First-principles data

At the GGA-PBE level, HfSi₃O₈ (space group P2/m, monoclinic) shows a V/N of 9 Å^3/atom. At the GFN1-xTB (tight binding) level, Si₂CGe (space group Cm, monoclinic) (uniaxial strain ∥ [100]: -2.4%) shows a V/N of 16 Å^3/atom. At the PET-OMAD-S (machine-learned potential) level, yttrium scandium indium nitride (YScInN₃) (space group P3m1, trigonal) (uniaxial strain ∥ [0001]: -3%) shows a V/N of 12 Å^3/atom. According to GGA-PBEsol, MgCd₄Se₂Te₃ (space group I4̄m2, tetragonal) (uniaxial strain ∥ [110]: -0.75%) has a V/N of 31 Å^3/atom. At the PET-OMAD-S+D3(BJ) (machine-learned potential) level, magnesium monoxide (MgO) (under 10 GPa pressure) shows a V/N of 9 Å^3/atom. Measurements on MgO (Fm-3m) at ambient pressure find a volume of 9.34 Å³/atom (diffraction). At the GGA-PBE level, Zr6Co16Si7 (space group Fm-3m) shows a V/N of 13 Å^3/atom. At the DFT-LDA level, YGe2SbTe5 (space group P3m1) (+1.6% uniaxial strain along [0001]) shows a V/N of 28 Å^3/atom. At the AM05 level, calcite-type gallium orthoborate shows a V/N of 9 Å^3/atom. In the lab, GaBO3 (R-3c) shows a volume of 8.53 Å³/atom (100 K, diffraction). According to r²SCAN, AlB2-type VB2 (space group P6/mmm) has a V/N of 8 Å^3/atom. Measurements on VB2 (P6/mmm) find a volume of 7.82 Å³/atom (diffraction). At the PBE+D3(BJ) level, W2S3Se (space group Cm) (+2% biaxial strain in the (100) plane) shows a V/N of 19 Å^3/atom. At the SevenNet-0 (machine-learned potential) level, ruthenium cobalt nickel silicide (RuCo₂NiSi₈) (space group C2/m, monoclinic) shows a V/N of 14 Å^3/atom. At the MACE-MPA-0 (machine-learned potential) level, SnHfSi2O8 (space group Cmmm) shows a V/N of 10 Å^3/atom. At the r²SCAN level, Na₂H₃CO₄F (space group P2₁/m, monoclinic) ((010)-plane biaxial strain: -1%) shows a V/N of 9 Å^3/atom. According to MACE-MPA-0 (machine-learned potential), intermetallic HfZr₅Au₂Ag (space group Fmm2, orthorhombic) ((001)-plane biaxial strain: +4.5%) has a V/N of 21 Å^3/atom. At the GGA-PBE level, samarium vanadium palladium carbide (Sm₄V₄Pd₈C) (space group P4/mmm, tetragonal) shows a V/N of 18 Å^3/atom. At the r²SCAN+rVV10 level, FeSi-type cobalt monogermanide (under 4 GPa pressure) shows a V/N of 12 Å^3/atom. At the r²SCAN level, La2BiO2 (space group I4/mmm) shows a V/N of 24 Å^3/atom. At the PET-OMat-S (machine-learned potential) level, CsRbCl8 (space group Pc) shows a V/N of 35 Å^3/atom. At the GGA-PBE level, In2TeS (space group R-3m) (at 0.5 GPa) shows a V/N of 27 Å^3/atom. At the CHGNet 0.3.0+D3(BJ) (machine-learned potential) level, Sc₂H₃P₃O₉ (space group P6₃/m, hexagonal) ((0001)-plane biaxial strain: +1.5%) shows a V/N of 14 Å^3/atom. Measurements on unstrained Sc2H3P3O9 (P63/m) find a volume of 13.52 Å³/atom (293 K, diffraction). At the PET-OMat-S (machine-learned potential) level, beta-trimagnesium diarsenide shows a V/N of 22 Å^3/atom. Experiment gives Mg3As2 (Pn-3m) a volume of 22.70 Å³/atom (diffraction). At the GGA-PBE level, nickel monosilicide (NiSi) (space group Pmmn, orthorhombic) shows a V/N of 12 Å^3/atom. In the lab, NiSi (Pnma) shows a volume of 12.10 Å³/atom (diffraction). At the GGA-PBEsol level, Cu3Au-type TiZn₃ shows a V/N of 14 Å^3/atom. Experiment gives TiZn3 (Pm-3m) a volume of 15.20 Å³/atom (diffraction). At the PET-OMAD-S (machine-learned potential) level, strontium zirconium hafnium oxide (Sr₄ZrHf₃O₁₂) (space group Pmmm, orthorhombic) (under 2 GPa pressure) shows a V/N of 14 Å^3/atom.